Calculated properties

| Compound | Symmetry | System | Method | Volume [Å³ per atom] | lab value |
|---|---|---|---|---|---|
| fluorite-type germanium(IV) oxide | - | - | GGA-PBEsol | 9 | GeO2 (P42/mnm): volume 9.21 Å³/atom (diffraction) |
| K$_{3}$MgZn$_{2}$P$_{3}$O$_{12}$ | C2 | - | SevenNet-l3i5 (machine-learned potential) | 17 | - |
| MgCuMo$_{2}$O$_{8}$ | P2 | - | GGA-PBEsol | 11 | - |
| Ca$_{2}$ScTaO$_{6}$ | P4/mmm | - | PET-OMat-S (machine-learned potential) | 13 | - |
| Zr$_{2}$TiPt$_{4}$Si$_{4}$ | Immm | +2.4% strain applied along the [010] axis | GGA-PBEsol | 16 | - |
| VMo5Sn2 | P-4m2 | - | GGA-PBEsol | 16 | - |
| Ta2Se | P4/nmm | -3% biaxial strain in the (001) plane | BEEF-vdW | 19 | unstrained Ta2Se (P4/nmm): volume 18.67 Å³/atom (diffraction) |
| CdZn$_{4}$S$_{2}$Se$_{3}$ | R3m | -1.2% (0001) biaxial strain | GGA-PBEsol | 22 | - |
| α-PbO2-type tin(IV) oxide | Pbcn | -4.5% (100) biaxial strain | GGA-PBEsol | 11 | unstrained SnO2 (P42/mnm): volume 11.91 Å³/atom (diffraction) |
| V$_{5}$Se$_{4}$ | I4/m | - | r²SCAN | 16 | - |
| CoIn$_{3}$ | P4$_{2}$/mnm | - | r²SCAN | 21 | volume 20.68 Å³/atom (diffraction) |
| scandium sesquioxide | P6$_{3}$mc | pressurized to 12 GPa | GGA-PBEsol | 11 | Sc2O3 (Ia-3) at ambient pressure: volume 11.96 Å³/atom (diffraction) |
| LiBaYICl$_{5}$ | P1 | - | GGA-PBEsol | 30 | - |
| Sr$_{2}$In | P-62m | - | r2SCAN+SOC | 40 | - |
| Hf$_{4}$C$_{3}$Se | Cmmm | - | rMS-RPBEl | 14 | - |
| RuIrNi3Al5 | P4mm | +3% biaxial strain in the (001) plane | PET-OMAD-S (machine-learned potential) | 13 | - |
| Ir$_{3}$In$_{4}$ | R-3m | - | PET-OMat-S (machine-learned potential) | 19 | - |
| copper antimony disulphide | R3m | - | MACE-MPA-0 (machine-learned potential) | 24 | CuSbS2 (Pnma): volume 20.69 Å³/atom (diffraction) |
| Li2SrNb2O7 | I4/mmm | +1% biaxial strain in the (001) plane | r²SCAN | 12 | unstrained Li2SrNb2O7 (I4/mmm): volume 11.76 Å³/atom (diffraction) |
| C$_{6}$FI$_{2}$N$_{3}$O$_{6}$ | C2 | pressurized to 2 GPa | PET-OMat-S+D3(BJ) (machine-learned potential) | 14 | - |
| Co$_{5}$In$_{2}$Ni | R3m | - | PET-OMat-S (machine-learned potential) | 14 | - |
| Cu$_{2}$Al$_{3}$ | P-3m1 | +0.8% (10-10) biaxial strain | r²SCAN | 15 | - |
| Ta$_{2}$TiMo$_{5}$ | I4/mmm | - | PET-MAD-S 1.6 (machine-learned potential) | 16 | - |
| dihafnium selenide | P6$_{3}$/mmc | - | HSEsol | 20 | - |
| Ca2MgZnN | P4/mmm | - | optB86b-vdW | 20 | - |
| Zn$_{2}$SnTe$_{4}$ | I-42m | - | GGA-PBEsol | 31 | - |
| Nb5Se2 | I4/mmm | - | r2SCAN+D3(BJ) | 19 | - |
| BaPdPO$_{6}$ | P312 | - | r2SCAN+rVV10 | 13 | - |
| CdSnS | P3m1 | -1.2% (0001) biaxial strain | r²SCAN | 24 | - |
| BaSrZr$_{2}$O$_{6}$ | Amm2 | - | GGA-PBEsol | 14 | - |
| cubic YSn$_{3}$ | - | - | LDA | 24 | - |
| PbHg$_{2}$ZnTe$_{4}$ | I-4 | - | r²SCAN | 36 | - |